Computed values

| crystal | symmetry | system | theory | remark | result | experiment |
|---|---|---|---|---|---|---|
| Au2PtTi | No. 123 | - | HSE06 hybrid DFT | - | magnetic moment per atom 0.4 μ_B/atom | - |
| GeRh3Y2 | No. 166 | - | MS2 | - | N(E) within ~0.4 eV of EF 0.520 states/eV per atom | - |
| In2Mg6Rh | No. 189 | - | GGA-PBEsol | - | room-temperature resistivity 13 micro-ohm cm | - |
| Ag2Co3Ru3 | No. 156 | - | GGA-PBEsol | not the ground state; without LO-TO splitting | highest optical phonon frequency at Γ 292 cm⁻¹ | - |
| Cs3I4Rb | No. 65 | in the Cs3RbBr4 lattice | SCAN | - | calculated band gap 4.5 eV | - |
| Cs2GeHgSe4 | No. 82 | - | DFT-LDA | - | calculated band gap 1.0 eV | - |
| 1T-stannic selenide | - | at a pressure of 2 GPa | rVV10 | without LO-TO splitting | highest optical phonon frequency at Γ 224 cm⁻¹ | - |
| BaCdO2 | No. 166 | - | GGA-PBEsol | - | frequency of the lowest Γ-point optical mode (negative values denote imaginary frequencies) 72.71 cm⁻¹; mean high-frequency relative permittivity 5.326; directionally averaged long-wavelength refractive index 2.308; birefringence n∥ − n⊥ relative to the optic axis -0.100 | - |
| CoW | No. 51 | +1.5% biaxial strain parallel to (001) | HSE06 hybrid DFT | - | calculated band gap 0.0 eV | - |
| CaF6MgRb2 | No. 225 | at a pressure of 3 GPa | SevenNet-0+D3(BJ) (machine-learned potential) | - | frequency of the lowest Γ-point optical mode (negative values denote imaginary frequencies) 70.09 cm⁻¹ | - |
| Hf2N2Te | No. 71 | - | r2SCAN meta-GGA | doubtful | CBM effective mass 0.39 mₑ | - |
| Ti6TaAlC4 | P-6m2 | - | r2SCAN+D3(BJ)-ATM+SOC | - | N(E) within ~0.4 eV of EF 0.453 states/eV per atom | - |
| At4CdZn | No. 17 | shear strain of +5.4% between the [010] and [001] directions | HSEsol | - | calculated smallest direct gap 2.518 eV | - |
| AuCl2Rb3 | No. 139 | - | AM05 | - | formation energy per atom -1.3 eV/atom | - |
| CMo2Si | No. 194 | - | GGA-PBEsol | - | calculated band gap 0.0 eV | - |
| Ba3GeO5 | P-43m | - | HSE06 hybrid DFT | - | volume per atom 19 Å3/atom | - |
| LaHgO6I | P312 | - | rVV10 | - | CBM effective mass 0.52 mₑ | - |
| Al2NP | No. 160 | at a pressure of 10 GPa | vdW-DF2 | - | calculated band gap 0.0 eV | - |
| magnesium orthogermanate (Mg2GeO4) | No. 121 | - | GGA-PBEsol | - | C33 82.02 GPa; C44 42.90 GPa; Poisson's ratio νH in the Hill approximation 0.344; isotropic aggregate VP 6.025 km/s; speed of sound (shear waves, polycrystal) 2.936 km/s; Debye temperature from elastic constants 413.3 K | Mg2GeO4 (Pnma): transverse speed of sound = 4.22 km/s (polycrystal, 98.3% dense, 293 K, ultrasonic); Mg2GeO4 (olivine structure, Pnma): longitudinal speed of sound = 7.4 km/s (polycrystal, bulk density 3.97 g/cm3) |
| Ba4SSe3 | R-3m | on the lattice of Pb4SSe3 | rev-vdW-DF2 | - | calculated smallest direct gap 1.394 eV | - |
| As2In3Sb | No. 186 | - | DFT-LDA | - | formation energy per atom -0.2 eV/atom | - |
| Nb6Pt3CuNi2 | C2/m | at 10 GPa | r2SCAN meta-GGA | - | frequency of the lowest Γ-point optical mode (negative values denote imaginary frequencies) 92.82 cm⁻¹ | - |
| Br3INV | No. 2 | in the VNICl3 lattice | r2SCANh | - | calculated smallest direct gap 1.763 eV | - |
| As2BaGeO8 | No. 12 | (001)-plane biaxial strain: -3%, cell clamped out of plane | GGA-PBEsol | - | static dielectric constant κ 10 | - |